Crystal & Space group & Case & Theory & Remark & Result & experiment \\
\hline
HgCdSeTe & R3m & - & PBEsol & without LO-TO splitting & highest-frequency Γ mode without LO–TO splitting 174 cm⁻¹ & - \\
CdLa₂MnO₆ & R3̄, #148 & - & MACE-MPA-0 (machine-learned potential) & - & C44 16.91 GPa; Hill-averaged Poisson ratio 0.418; aggregate compressional wave velocity VP 4.852 km s⁻¹; isotropic aggregate VS 1.821 km s⁻¹; Debye temperature ΘD from the average sound velocity 259.4 K & - \\
BaYAgSe₃ & Cmcm, #63 & +1% isotropic strain within the (001) plane & r2SCAN & - & energy relative to the unstrained structure 1.612 meV/atom; half-trace of the in-plane stress tensor (compression negative) 0.985 GPa & - \\
BaSrPbF₆ & Imm2, #44 & under uniaxial strain of -1% in the [100] direction & HSE06 & - & calculated band-gap energy 6.37 eV & - \\
Zr₃Ni₄Si₃Ge & Imm2, #44 & -3% isotropic strain within the (001) plane & PBEsol & - & volume per atom 13.6 Å3/atom & - \\
ZrNi₂Si₂ & I4/mmm, #139 & - & LDA & - & formation energy from the elements -0.91 eV per atom & - \\
Co₃NiCu₂ & P4mm, #99 & - & r2SCAN-L & doubtful: it includes the strain energy of another functional's geometry & formation energy from the elements 0.07 eV per atom & - \\
CuAuAgIn & Pmm2, #25 & - & r2SCAN & - & density of states within about 0.2 eV of the Fermi energy 0.303 states/eV per atom & - \\
HfTiVTe6 & P3m1 & - & LDA & - & density of states within about 0.2 eV of the Fermi energy 0.589 states/eV per atom; spin polarization near EF 37.89 %; largest local magnetic moment (spin contribution) 1.246 μB & - \\
CaMgAg₃AuIn₂ & R3m, #160 & R3m configuration, 17% heteroatomic pairs & rMS-RPBEl & doubtful: it includes the strain energy of another functional's geometry & formation energy from the elements -0.31 eV per atom & - \\
C₂HCl₅ & Pnma, #62 & - & r2SCAN+D4 & - & volume per atom 21.4 Å3/atom & - \\
rocksalt cadmium(II) telluride & Fm3̄m, #225 & -1.5% isotropic strain within the (110) plane & SCAN & - & density of states within about 0.2 eV of the Fermi energy 0.424 states/eV per atom; average electron speed at the Fermi level 5.505 10⁵ m/s; energy relative to the unstrained structure 3.947 meV/atom; half-trace of the in-plane stress tensor (compression negative) -1.277 GPa & - \\
YCoMn & Pmma, #51 & - & r2SCAN & - & bulk modulus 126 GPa & - \\
In₄GeS₃ & I4/mmm, #139 & external pressure of 2 GPa & MACE-MPA-0 (machine-learned potential) & - & volume per atom 22.0 Å3/atom & - \\
BaRuO4 & I41/amd & on the lattice of CaRuO4 & r2SCAN & - & largest local magnetic moment (spin contribution) 1.053 μB; median ħω of optical transitions 6.106 eV & - \\
Sr2ZrPtO6 & I4/m & - & TPSS & - & calculated minimum vertical band gap 1.975 eV & - \\
K₂MgCl₂I₂ & I4/mmm, #139 & - & MACE-MPA-0 (machine-learned potential) & - & bulk modulus 18 GPa & - \\
Ti2NiZn5 & I4/mmm & +1% biaxial strain in the (110) plane & PET-OMat-S (machine-learned potential) & - & volume per atom 14.4 Å3/atom & - \\
YZnPb & P6₃/mmc, #194 & -2.25% isotropic strain within the (112̄0) plane & r2SCAN & - & density of states within about 0.4 eV of the Fermi energy 0.167 states/eV per atom; energy relative to the unstrained structure 9.921 meV/atom; half-trace of the in-plane stress tensor (compression negative) -3.022 GPa & - \\
C₇H₉N & C2/c, #15 & external pressure of 3 GPa & rVV10 & without LO-TO splitting & highest-frequency Γ mode without LO–TO splitting 3108 cm⁻¹ & - \\
L12 Mn₃Ge & Pm3̄m, #221 & +0.8% isotropic strain within the (111) plane & LAK & - & density of states within about 0.2 eV of the Fermi energy 0.862 states/eV per atom; average electron speed at the Fermi level 3.164 10⁵ m/s; spin polarization near EF -23.40 %; largest local magnetic moment (spin contribution) 3.386 μB & unstrained Mn3Ge (Pm-3m): ordered moment 0.87 μB (powder, for Mn, saturation magnetisation per Mn) \\
Rb₂MnCl₆ & Fm3̄m, #225 & FM configuration & DD-r2SCANH & - & largest local magnetic moment (spin contribution) 3.391 μB & - \\
Y2BiSe & Fd-3m & on the lattice of Y2BiTe & PBEsol & - & density of states within about 0.4 eV of the Fermi energy 0.428 states/eV per atom & - \\
MnPtCu₂ & P4/mmm, #123 & external pressure of 2.5 GPa & SevenNet-0 (machine-learned potential) & - & volume per atom 13.1 Å3/atom & - \\
ScNbNi₄Al₂ & P6̄m2, #187 & - & PBEsol & - & density of states within about 0.2 eV of the Fermi energy 0.775 states/eV per atom; VRH shear modulus G 63.65 GPa; E_Hill 168.2 GPa; C11 260.3 GPa; C12 121.1 GPa; C13 102.7 GPa & - \\
SnTeSe₄ & C2/m, #12 & - & LDA & doubtful: it relaxed to a cell whose proportions differ from the given one's by over 8% & bulk modulus 49 GPa & - \\
Pb₃S₂Se & C2/c, #15 & - & r2SCAN & - & Debye temperature ΘD from the average sound velocity 219.4 K & - \\
Al₂SbP & I4̄2d, #122 & - & DD-PBE0 & - & calculated band-gap energy 1.22 eV & - \\
C2H6Zn & P21/c & - & PET-OMat-S+D3(BJ) (machine-learned potential) & doubtful: it relaxed to a cell whose proportions differ from the given one's by over 8% & volume per atom 9.7 Å3/atom & volume 10.61 Å³/atom (150 K, diffraction) \\
MgMnSe2 & P4/mmm & at 5 GPa & HSE06 & not the ground state & largest local magnetic moment (spin contribution) 4.638 μB & - \\
NiAg₈In₅ & Amm2, #38 & -0.5% isotropic strain within the (001) plane & r2SCAN & - & lattice parameter a 4.580 angstrom; unit cell dimension b 3.094 angstrom; unit-cell edge length c 36.55 angstrom; crystallographic density Dx 9.589 g/cm3; average nearest-neighbor distance 2.850 angstrom; shortest Ni–neighbor distance in the first coordination shell 2.853 angstrom & - \\
WPt3 & R-3m & - & MACE-MPA-0 (machine-learned potential) & - & C44 61.59 GPa; Hill-averaged Poisson ratio 0.369; aggregate compressional wave velocity VP 4.265 km s⁻¹; isotropic aggregate VS 1.943 km s⁻¹; Debye temperature ΘD from the average sound velocity 260.4 K & - \\